DFT (r2SCAN) run on HfFeSi2 (Immm, No. 71) (remark: the magnetic order is undecided) finished: maximum on-site magnetic moment = 1.82 Bohr magnetons, magnetization = 0.00 T, Fermi-level spin polarization magnitude = 0.00 %, lowest energy among non-FM spin configurations, referenced to FM = -9 meV per magnetic atom
DFT (PBEsol) run on Zr26FeP27 (Fm-3m) finished: maximum on-site magnetic moment = 2.74 Bohr magnetons, magnetization = 0.04 T, Fermi-level spin polarization magnitude = 8 %, lowest energy among non-FM spin configurations, referenced to FM = 18 meV per magnetic atom
DFT (r2SCAN) run on Ni2MnGa (I4/mmm) finished: maximum on-site magnetic moment = 3.62 Bohr magnetons, magnetization = 1.15 T, Fermi-level spin polarization magnitude = 2 %, lowest energy among non-FM spin configurations, referenced to FM = 59 meV per magnetic atom [lab value: Ni2MnGa (14M martensite): saturation magnetisation = 0.603 T (nominal composition); Ni2MnGa (L2_1, Fm-3m): ordered moment = 2.74 μB (for Mn, extrapolated to 0 K, polarised neutron scattering)]
DFT (r2SCAN) run on ZrMn6GaGe5 (P-6m2, No. 187) finished: maximum on-site magnetic moment = 2.46 Bohr magnetons, magnetization = 0.00 T, Fermi-level spin polarization magnitude = 0.00 %, lowest energy among non-FM spin configurations, referenced to FM = -5 meV per magnetic atom
r2SCAN+rVV10 run on LiNdBi (Pnma, No. 62) (remark: 4f moments left out; the magnetic order is undecided) finished: maximum on-site magnetic moment = 0.19 Bohr magnetons, magnetization = 0.00 T, Fermi-level spin polarization magnitude = 0.00 %, lowest energy among non-FM spin configurations, referenced to FM = -3 meV per magnetic atom
DFT (r2SCAN) run on YMn2Si2 (I4/mmm) finished: maximum on-site magnetic moment = 2.38 Bohr magnetons, magnetization = 0.00 T, Fermi-level spin polarization magnitude = 0.00 %, lowest energy among non-FM spin configurations, referenced to FM = -28 meV per magnetic atom [lab value: ordered moment = 2.4 μB (for Mn, 80 K, neutron powder diffraction)]
r2SCAN+U run on BiFe7(PO4)8 (P1, No. 1) (remark: the magnetic order is undecided) finished: maximum on-site magnetic moment = 3.86 Bohr magnetons, magnetization = 0.08 T, lowest energy among non-FM spin configurations, referenced to FM = -14 meV per magnetic atom
DFT (r2SCAN) run on pyrochlore Lu2Ru2O7 (remark: the magnetic order is undecided) finished: maximum on-site magnetic moment = 1.18 Bohr magnetons, magnetization = 0.00 T
DFT (r2SCAN) run on FeZr24W7N48 (Cm) (remark: the magnetic order is undecided) finished: maximum on-site magnetic moment = 1.35 Bohr magnetons, magnetization = 0.02 T, lowest energy among non-FM spin configurations, referenced to FM = 0.0 meV per magnetic atom
DFT (r2SCAN) run on CrPd6Te2 (I-4m2, No. 119) finished: maximum on-site magnetic moment = 3.49 Bohr magnetons, magnetization = 0.00 T, Fermi-level spin polarization magnitude = 0.00 %, lowest energy among non-FM spin configurations, referenced to FM = -53 meV per magnetic atom
DFT (r2SCAN) run on MnRuGe (P-62m, No. 189) finished: maximum on-site magnetic moment = 3.85 Bohr magnetons, magnetization = 1.12 T, Fermi-level spin polarization magnitude = 48 %, lowest energy among non-FM spin configurations, referenced to FM = 53 meV per magnetic atom
DFT (r2SCAN) run on Ca6RuO7(OH) (I4mm, No. 107) finished: maximum on-site magnetic moment = 0.64 Bohr magnetons, magnetization = 0.00 T, lowest energy among non-FM spin configurations, referenced to FM = -2.9 meV per magnetic atom
r2SCANh run on Ba16Mn7VO32 (Cm, No. 8) (remark: the magnetic order is undecided) finished: maximum on-site magnetic moment = 3.17 Bohr magnetons, magnetization = 0.14 T, lowest energy among non-FM spin configurations, referenced to FM = -9 meV per magnetic atom
r2SCAN+U run on LuY7Cr8Te8O48 (P-1, No. 2) finished: maximum on-site magnetic moment = 2.42 Bohr magnetons, magnetization = 0.00 T, lowest energy among non-FM spin configurations, referenced to FM = -5 meV per magnetic atom
DFT (r2SCAN) run on Ni3In (P63/mmc) finished: maximum on-site magnetic moment = 0.43 Bohr magnetons, magnetization = 0.00 T, Fermi-level spin polarization magnitude = 0.00 %, lowest energy among non-FM spin configurations, referenced to FM = -5 meV per magnetic atom
r2SCAN+rVV10 run on Th2S3 (Pnma, No. 62) (remark: the magnetic order is undecided) finished: maximum on-site magnetic moment = 0.06 Bohr magnetons, magnetization = 0.03 T, Fermi-level spin polarization magnitude = 22 %, lowest energy among non-FM spin configurations, referenced to FM = 2 meV per magnetic atom
DFT (r2SCAN) run on MnFeGa (Pnma, No. 62) finished: maximum on-site magnetic moment = 3.39 Bohr magnetons, magnetization = 1.69 T, Fermi-level spin polarization magnitude = 26 %, lowest energy among non-FM spin configurations, referenced to FM = 95 meV per magnetic atom
r2SCANh run on Ca8Mn15CoSb16 (Cm, No. 8) finished: maximum on-site magnetic moment = 4.43 Bohr magnetons, magnetization = 0.09 T
r2SCAN+U run on YVO3 (Pnma, No. 62) finished: maximum on-site magnetic moment = 1.47 Bohr magnetons, magnetization = 0.00 T, lowest energy among non-FM spin configurations, referenced to FM = -26.7 meV per magnetic atom [lab value: ordered moment = 1.72 μB (low-temperature perovskite phase (below 75 K), single crystal, for V, neutron diffraction magnetic refinement)]
DFT (r2SCAN) run on Nb3V2Ge3 (P6_3/mcm, No. 193) (remark: the magnetic order is undecided) finished: maximum on-site magnetic moment = 0.09 Bohr magnetons, magnetization = 0.04 T, Fermi-level spin polarization magnitude = 17 %, lowest energy among non-FM spin configurations, referenced to FM = 3 meV per magnetic atom
DFT (r2SCAN) run on UFe3B2 (P6/mmm) finished: maximum on-site magnetic moment = 1.97 Bohr magnetons, magnetization = 0.22 T, Fermi-level spin polarization magnitude = 59 %
r2SCAN+U+rVV10 run on Hg2NiTeO6 (R-3, No. 148) finished: maximum on-site magnetic moment = 1.72 Bohr magnetons, magnetization = 0.00 T, lowest energy among non-FM spin configurations, referenced to FM = -7 meV per magnetic atom
r2SCAN+U run on Sr16OsV7O32 (Pmmm, No. 47) (remark: the magnetic order is undecided) finished: maximum on-site magnetic moment = 1.18 Bohr magnetons, magnetization = 0.02 T
r2SCAN+rVV10 run on Hg8Zn3FeSe12 (P1, No. 1) finished: maximum on-site magnetic moment = 3.31 Bohr magnetons, magnetization = 0.00 T, lowest energy among non-FM spin configurations, referenced to FM = -5 meV per magnetic atom